Computed values

Formula & Symmetry & System & observed & Functional & Result \\
\hline
scandium zirconium titanium nitride (Sc2ZrTi2N5) & R-3m & - & - & r²SCAN & shear modulus of elasticity 183 GPa; elastic modulus (E) 441 GPa \\
bismuth selenide (Bi7Se11) & R-3m & - & - & r2SCAN+rVV10 & bulk modulus B0 35 GPa \\
Sr3HfGe2O9 & P-3m1 & - & - & r²SCAN & enthalpy of formation -2.86 eV per atom \\
chromium tin fluoride (Cr2SnF8) & P2/c & - & - & r²SCAN & enthalpy of formation -2.91 eV per atom \\
HfGe7Se16 & P-4 & (120) slab & - & r2SCAN+rVV10 & E_surf 0.57 J/m2 \\
Ba3Lu2O6 & I4/mmm & - & - & r²SCAN & atomic volume 18.0 A^3/atom \\
BaLuYSn2Se & Pmmn & (001) slab & - & r2SCAN+rVV10 & vacuum work function 1.44 eV \\
zinc sulfide (ZnS) & P6422 & - & ZnS (8-layer polytype, P63mc): volume 19.71 Å³/atom (diffraction) & PBEsol & atomic volume 17.3 A^3/atom \\
sodium barium bismuth telluride (NaBa7Bi3Te3) & R3 & - & - & r2SCAN+rVV10 & density ρ 5.80 g/cm3; atomization energy per atom 3.78 eV per atom \\
BaFeN2 & Cmce & - & - & r²SCAN & largest atomic magnetic moment 2.51 μB; magnetisation μ0M 0.00 T; energy by which FM order is favored over the best competing order -163 meV per magnetic atom \\
V16Cd8C11 & R-3m & - & - & PBEsol & net magnetic moment μ 0.00 μ_B/atom \\
intermetallic NiIr & Pnma & (011) slab & - & r²SCAN & vacuum work function 4.71 eV \\
MgV2Si4O10(OH)F & P1 & neutral Si monovacancy (v_{Si}) & - & r2SCAN+U & net magnetic moment of the vacancy supercell relative to the pristine supercell 2 μB \\
Be3WN4 & P-43m & carriers: holes & - & HSE06 & smallest eigenvalue of the hole effective mass tensor (HSE06, spin-orbit interaction neglected) 0.90 m_0; hole mass mh (max. over directions, HSE06 w/o SOC) 0.90 m_0; assured hole DOS mass mdh calculated with the HSE06 hybrid functional neglecting spin–orbit coupling 3.26 m_0; hole Fermi surface complexity factor (HSE06, no SOC) 6.8; assured Nv*K* for holes (HSE06, no SOC) 6.8; minimum vertical VB1–VB2 splitting near the valence band edge (HSE06, no SOC) 0.00 eV \\
aluminum fluoride (AlF3) & P4/nmm & (101) slab & - & r²SCAN & E_surf 1.06 J/m2 \\
sodium aluminum silicide (NaAlSi) & P4/nmm & - & - & r²SCAN & specific surface energy of the easiest face in its most favourable termination 0.28 J/m2; electron work function for the energetically most favorable surface orientation and termination 2.13 eV \\